Computed values

We ran rev-vdW-DF2 on orthorhombic NbWMo2Se8 (space group Pmm2, orthorhombic) and found that its bulk modulus K is 48 GPa. We ran DFT (PBEsol) on ZrMoC (space group P31m) and found that its E_form is -0.46 eV per atom. When trigonal ordered AlTe0.25Se0.25S0.5 (space group P3m1, trigonal) is calculated with SevenNet-l3i5+D3(BJ) (machine-learned potential), the lowest q = 0 optical phonon frequency ν_opt (minus sign if imaginary) is 17.13 cm-1. When rhombohedral TaSi5C6 (space group R3, rhombohedral) is calculated with GFN1-xTB (tight binding), the electronic DOS in a window of about ±0.4 eV centered on the Fermi energy is 0.345 states/eV per atom. When CoNi4Si10 (space group I4/mmm) (+0.5% biaxial strain in the (001) plane) is calculated with DFT (PBEsol), the calculated bandgap energy is 0.00 eV. When rutile-type ruthenium(IV) oxide is calculated with PET-OMat-S (machine-learned potential), the atomic volume is 10.6 Å^3/atom. Measurements on it find a volume of 10.46 Å³/atom (diffraction). When orthorhombic PtCoB2 (space group Pmn2_1, orthorhombic) (on the lattice of FeCoB2) is calculated with RPBE, the calculated bandgap energy is 0.00 eV. We ran SevenNet-l3i5 (machine-learned potential) on trigonal LiGaOTe (space group P3m1, trigonal) (remark: without LO-TO splitting) and found that its highest optical phonon frequency at Γ is 483 cm-1. When trigonal ordered In0.25Ga0.75Se (space group P3m1, trigonal) is calculated with HSE06@PBE, the calculated bandgap energy is 1.24 eV. We ran DFT (PBE) on rhombohedral ScInAl2O6 (space group R3, rhombohedral) (-2% biaxial strain in the (0001) plane) and found that its calculated bandgap energy is 3.77 eV. When Be2Cd2SeTe3 (space group C2) is calculated with DFT (PBEsol), the electron effective mass is 0.16 m0. We ran DFT (PBEsol) on rhombohedral ordered Cd0.75Mg0.25S0.75Se0.25 (space group R3m, rhombohedral) and found that its mh* (harmonic average over directions) is 0.367 m0, its polycrystalline shear modulus in the Voigt-Reuss-Hill approximation is 16.83 GPa, its polycrystalline Young's modulus (Hill) is 46.03 GPa, its elastic constant C11 is 85.83 GPa and its elastic constant C12 is 46.63 GPa. We ran DFT (PBEsol) on cubic NaEuHfWO6 (space group F-43m, cubic) and found that its atomic volume is 12.7 Å^3/atom. We ran DFT (PBE) on TaRhCo2 (space group P4/mmm) (-0.75% biaxial strain in the (100) plane) and found that its calculated bandgap energy is 0.00 eV. When trigonal W2MoN3 (space group P3m1, trigonal) (-1% biaxial strain in the (0001) plane) is calculated with DFT (PBE), the atomic volume is 11.7 Å^3/atom. When NiZnNBr (space group R3m) is calculated with r2SCAN meta-GGA (remark: not the ground state), the maximum atom-resolved spin moment is 1.477 Bohr magnetons. We ran r2SCAN meta-GGA on CoPt2RuSi4 (space group Pm) (at 3 GPa) and found that its calculated bandgap energy is 0.00 eV. When rhombohedral Ge2BiSb3Te8 (space group R3m, rhombohedral) is calculated with rev-vdW-DF2, the atomic volume is 31.5 Å^3/atom. We ran SevenNet-l3i5 (machine-learned potential) on ZrMoN2 (space group P-3m1) (+3% biaxial strain in the (11-20) plane, other dimensions held) and found that its energy difference ΔE with respect to the unstrained lattice is 44.31 meV per atom and its average in-plane stress (tensile positive) is 18.85 GPa. When trigonal Mg6S2Se3Te (space group P3m1, trigonal) is calculated with DFT (PBEsol) (remark: without LO-TO splitting), the highest optical phonon frequency at Γ is 376 cm-1. We ran PET-OMAD-S (machine-learned potential) on β-quartz silicon dioxide and found that its atomic volume is 13.9 Å^3/atom. As measured, it has a volume of 13.23 Å³/atom (diffraction). We ran DFT (PBEsol) on tetragonal Sr2FeVO6 (space group P4/mmm, tetragonal) and found that its atomic volume is 11.1 Å^3/atom. We ran DFT (PBE) on Pb2ZrTiO6 (space group P4mm) and found that its static εr is 78.8. In the lab, PbZr0.5Ti0.5O3 (tetragonal perovskite, mainly c-axis oriented, slight rhombohedral content, P4mm) shows a static permittivity of 250 (film, along c, 300 K, LCR meter). We ran GW (G₀W₀@PBE) on B3 aluminum antimonide and found that its calculated bandgap energy is 1.71 eV. In the lab, it shows a band gap of 1.6 eV (sphalerite, 298 K). When hexagonal MnS (manganese(II) sulfide) (space group P6_3/mmc, hexagonal) is calculated with DFT-LDA (remark: not the ground state; doubtful: it relaxed to a cell whose proportions differ from the given one's by over 8%), the net magnetization is 0.91 μB per atom. When orthorhombic ordered Hf0.5Ti0.5S2 (space group Cmmm, orthorhombic) (+4.5% biaxial strain in the (001) plane, other dimensions held) is calculated with PET-OMAD-S (machine-learned potential), the energy difference ΔE with respect to the unstrained lattice is 44.88 meV per atom and the average in-plane stress (tensile positive) is 6.814 GPa. When cubic AuSiAs (space group F-43m, cubic) is calculated with DFT-LDA, the E_form is 0.19 eV per atom. We ran DFT (PBEsol) on tetragonal RbKCuBr4 (space group I-4m2, tetragonal) and found that its a-axis length is 7.919 Å, its lattice constant c is 8.152 Å, its density ρ is 3.299 g/cm^3 and its mean NN distance is 2.667 Å. We ran MACE-MPA-0 (machine-learned potential) on GaAlS3 (space group R-3c) and found that its polycrystalline shear modulus in the Voigt-Reuss-Hill approximation is 30.22 GPa, its polycrystalline Young's modulus (Hill) is 79.58 GPa, its elastic constant C11 is 141.8 GPa, its elastic constant C12 is 73.55 GPa, its elastic constant C13 is 35.45 GPa and its elastic constant C33 is 100.7 GPa. We ran AM05 on Heusler Rh2CuSn (space group Fm-3m, cubic) and found that its atomic volume is 14.3 Å^3/atom. Measurements on Rh2CuSn (Fm-3m) find a volume of 14.51 Å³/atom (diffraction). We ran rigid-ion Morse (force field) on tetragonal ordered Sn0.5Ge0.25Si0.25O2 (space group P-4m2, tetragonal) and found that its atomic volume is 23.6 Å^3/atom. We ran DFT (PBE) on TiPt3Si3Ge (space group Pm) (-1% uniaxial strain along [010]) and found that its atomic volume is 15.9 Å^3/atom.